Simulation summary

We ran PBEsol on Co1 Fe14 Ga1 (Cmmm, #65) and found that its volume is 11 Å³ per atom.

When Hg1 Mg2 S1 Se3 Zn1 (Pm, #6) (under 1 GPa pressure) is calculated with PET-OMAD-S+D3(BJ) (machine-learned potential), the volume is 24 Å³ per atom.

When Cd1 Ge1 Mg1 (F4̄3m, #216) (ε_[111] = +1.5%, uniaxial) is calculated with LDA, the volume is 21 Å³ per atom.

We ran r2SCAN on Sc3TiN2 (P63/mmc) (at 6 GPa) and found that its volume is 14 Å³ per atom.

We ran PET-OMat-S (machine-learned potential) on C5 Si4 Ti1 (R3m, #160) (ε_[11̄00] = +2%, uniaxial) and found that its volume is 11 Å³ per atom.

We ran r2SCAN+rVV10 on C2 Ge1 Si1 (R3m, #160) (under biaxial strain of -3% in the (0001) plane) and found that its volume is 11 Å³ per atom.

When Ge1 O4 Zr1 (I4₁/amd, #141) is calculated with r2SCAN, the volume is 12 Å³ per atom. Experimentally, Ge1 O4 Zr1 (I41/a) has a volume of 10.41 Å³/atom (diffraction).

We ran PBEsol on Au8In (I4/mmm) and found that its volume is 17 Å³ per atom.

When Ge4 Ti3 Zr2 (P2₁/c, #14) (under 4 GPa pressure) is calculated with PET-MAD-S 1.6 (machine-learned potential), the volume is 17 Å³ per atom.

We ran BEEF-vdW on Ni12InSi3 (P4/mmm) and found that its volume is 11 Å³ per atom.

We ran MS1 on β-PbO₂ and found that its volume is 14 Å³ per atom. As measured, it has a volume of 13.88 Å³/atom (diffraction).

We ran PBEsol on Ta3Tl2S6 (R32) and found that its volume is 21 Å³ per atom.

When Ge3 Se4 Sn3 Te2 (C2/m, #12) is calculated with r2SCAN, the volume is 27 Å³ per atom.

We ran r2SCAN on Cd2 Pb1 Se2 Te1 (P3m1, #156) and found that its volume is 27 Å³ per atom.

We ran HSE06 on Be3 Se5 Te1 Zn3 (P3m1, #156) and found that its volume is 21 Å³ per atom.

We ran AM05 on Ni1 Si1 V1 (Pnma, #62) and found that its volume is 12 Å³ per atom.

When Ga1 Mn6 Sn5 Zr1 (P6̄m2, #187) is calculated with PBEsol, the volume is 16 Å³ per atom.

When K2 S7 Se1 Sn4 (P1, #1) is calculated with r2SCAN, the volume is 30 Å³ per atom.

We ran PET-MAD-S 1.6 (machine-learned potential) on Ba1 Rb2 S4 Zn2 (P1̄, #2) (ordered P1̄ structure with 25% unlike-atom pairs) and found that its volume is 29 Å³ per atom.

We ran BEEF-vdW on ScPd6Bi (P4/mmm) and found that its volume is 17 Å³ per atom.

We ran r2SCAN on In2 Sb2 Se3 Te3 (Imm2, #44) and found that its volume is 29 Å³ per atom.

When CdSnZn2O4 (Imm2) is calculated with rev-vdW-DF2, the volume is 16 Å³ per atom.

We ran MACE-MPA-0 (machine-learned potential) on Ge1 La1 Lu1 N2 O2 (P3m1, #156) and found that its volume is 17 Å³ per atom.

When C₂H₂N₂S (Pnma, #62) (under 2 GPa pressure) is calculated with HSE06+D3(BJ), the volume is 12 Å³ per atom.